| formula | space group | system | experiment | functional | mean atomic volume [Å^3/atom] |
|---|---|---|---|---|---|
| Al2NP | Amm2 | - | - | r2SCAN+D3(BJ) | 16.6 |
| indium phosphide (InP) | No. 166 | - | InP (F-43m): volume 25.03 Å³/atom (diffraction) | SevenNet-0 (machine-learned potential) | 26.8 |
| Sc4N3F3 | C2 | - | - | SevenNet-0 (machine-learned potential) | 13.0 |
| Hf$_{3}$Si$_{3}$N$_{8}$ | No. 146 | +0.5% uniaxial strain along [1-100] | - | PBEsol | 11.5 |
| ordered AlP$_{0.5}$As$_{0.5}$ | No. 115 | - | - | GFN1-xTB (tight binding) | 21.4 |
| Ba2ZrTiO6 | P4/mmm | +2% uniaxial strain along [110] | - | rigid-ion Morse (force field) | 13.9 |
| B2 AgZn | - | - | volume 15.72 Å³/atom (diffraction) | r2SCAN | 15.5 |
| Cu$_{2}$InGaSe$_{4}$ | No. 82 | - | - | r2SCAN | 23.2 |
| PZT 50/50 (Pb$_{2}$ZrTiO$_{6}$) | No. 25 | -1% biaxial strain in the (100) plane | - | PBEsol | 13.4 |
| 1T-SnSSe | - | - | - | PET-OMAD-S+D3(BJ) (machine-learned potential) | 22.3 |
| ordered MnGa$_{0.5}$Al$_{0.5}$ | No. 47 | spins alternating (010) planes | - | PBE | 13.4 |
| PdIn | No. 221 | - | - | revPBE | 18.4 |